Simulation summary

With r2SCAN, we obtain for RhAgRb2F6 (Fm-3m, cubic) a cell length a of 8.677 Å, a volumetric mass density of 5.040 g/cm^3, a mean nearest-neighbour (NN) spacing of 2.244 Å and an avg. distance from Rb to its 12 NNs of 3.073 Å.
With MS-B86bl, we obtain for MnVSe2 (P-4m2, tetragonal) a magnetic moment of 0.00 μ_B/atom.
Calculations on HfCaSiO5 (C2/c, monoclinic) with PBEsol yield a minimum optical phonon frequency ω_min at the Γ point (imaginary modes negative) of -58.29 cm-1, a direction-averaged optical dielectric constant of 3.616 and a mean long-wavelength refractive index of 1.902.
With PBEsol, we obtain for MgCu2SiS4 (Pmn21) (+1.5% biaxial strain in the (001) plane) an atomic volume of 18.6 Å3/atom. In the lab, unstrained MgCu2SiS4 (Pmn21) shows a volume of 18.83 Å³/atom (293 K, diffraction).
With PBEsol, we obtain for WCaF6 (P312, trigonal) a C33 of 68.19 GPa, a C44 of 29.30 GPa, a ν_VRH of 0.311, a longitudinal sound velocity vl (polycrystalline) of 3.291 km/s, an aggregate shear-wave velocity VS of 1.724 km/s and a Debye temperature from elastic wave velocities of 231.5 K.
With r2SCAN, we obtain for NiInF6 (R-3, rhombohedral) (ε_[0001] = +3%, uniaxial) a largest local magnetic moment (spin contribution) of 2.247 Bohr magnetons, an E_strained − E_unstrained of 2.305 meV/atom and a uniaxial stress σ (positive in tension) of 2.024 GPa.
Calculations on Ni2Ta (Cmmm, orthorhombic) with HSE06 (remark: without LO-TO splitting) yield a highest phonon wavenumber at q = 0 (without LO–TO splitting) of 224 cm-1.
With r2SCAN, we obtain for Ti3WAu2 (P4/mmm) (remark: doubtful) a magnetic moment of 0.22 μ_B/atom.
Calculations on GaInTe3 (Cmc21, orthorhombic) with DD-RSH-CAM yield a theoretical energy band gap of 1.14 eV.
With PBEsol, we obtain for wurtzite ZnSe (P63mc) (+2% biaxial strain in the (11-20) plane) an E_strained − E_unstrained of 6.130 meV/atom and an average in-plane stress (tensile positive) of 2.285 GPa.
Calculations on Ru3Al5 (Pmm2) with PET-MAD-S 1.6 (machine-learned potential) yield a bulk modulus of 143 GPa.
Calculations on In7P2As3Sb2 (R3m, rhombohedral) with PBEsol yield a heat of formation of -0.13 eV/atom.